First-principles data

compound  space group  system  theory  remark  result  experiment
monoclinic Ga4PSb2As  Pm  -  PBEsol  -  softest optical mode frequency at q = 0 (negative if unstable) 46.57 cm-1  -
rhombohedral GaAl3O6  R-3  -  PBE0@PBE  -  theoretical energy band gap 7.31 eV  GaAl3O6 (alloy, R-3c): band gap 7.88 eV (film, XPS energy-loss onset)
kappa-Co3AlC  -  +4.5% [110]/[001] shear strain  WC  doubtful  density of states N(E) averaged over approximately EF ± 0.2 eV 0.524 states/eV per atom  -
Mg2SnBr6  -  sheet, -3% biaxial strain in its plane  HSE06@PBE  -  E_vac − E_CBM 3.23 eV  -
Ni2SeTe  -  ultrathin sheet, uniaxially strained by +2.4% along a shortest lattice vector  PET-OMAD-S (machine-learned potential)  -  E_strain 1.045 meV/atom; uniaxial membrane stress (negative in compression) 0.598 N/m  -
WSiC2  P3m1  +1% biaxial strain in the (0001) plane  PBEsol  -  εzz (z normal to the (0001) plane) -0.588 %  -
Ag2CoSnS4  Fmm2  -  SCAN  doubtful: it includes the strain energy of another functional's geometry  E_form -0.34 eV atom⁻¹  -
NiAs-type manganese(II) selenide  P63/mmc  (0001) in-plane biaxial strain of -1%  PBE0  doubtful: the step to a band edge, which was taken from another method's bands, may not hold here  theoretical energy band gap 2.41 eV  unstrained MnSe (NaCl type, Fm-3m): band gap 2.5 eV
monoclinic GeSi3O8  C2/m  (100) in-plane biaxial strain of +1.5%  PBEsol  -  a-axis length 8.369 Å; lattice parameter b 5.556 Å; c 4.319 Å; crystal density 4.711 g/cc; mean nearest-neighbor separation 1.795 Å; shortest Si–X distance (X in the first shell) 1.778 Å  -
monoclinic strontium sulfite  P21/m  -  PBEsol  without LO-TO splitting  top zone-centre optical mode 954 cm-1  -
ScTaO4  P-4m2  -  PBEsol  doubtful: it includes the strain energy of another functional's geometry  E_form -3.16 eV atom⁻¹  -
TiGe2O6  C222  -  SevenNet-0 (machine-learned potential)  -  cell volume per atom 18.1 Å³ per atom  -
tetragonal SnSi3  P-4m2  uniaxial strain ∥ [110]: +2.25%  HSE06@PBE  -  theoretical lowest direct bandgap 0.921 eV  -
hexagonal WNbAlN3  P-62m  -  PBEsol  doubtful: it includes the strain energy of another functional's geometry  ΔE relative to the P-6 configuration -6.819 meV/atom  -
VCo2Pb  Fm-3m  -  PET-OMat-S (machine-learned potential)  -  cell volume per atom 14.4 Å³ per atom  -
trigonal CdZn5S5Se  P3m1  (11-20) in-plane biaxial strain of +1%  PBE  -  a-axis length 3.951 Å; c 19.59 Å; crystal density 4.294 g/cc; mean nearest-neighbor separation 2.391 Å; shortest Se–X distance (X in the first shell) 2.449 Å; distance from selenium to the furthest atom in its first coordination sphere 2.491 Å  -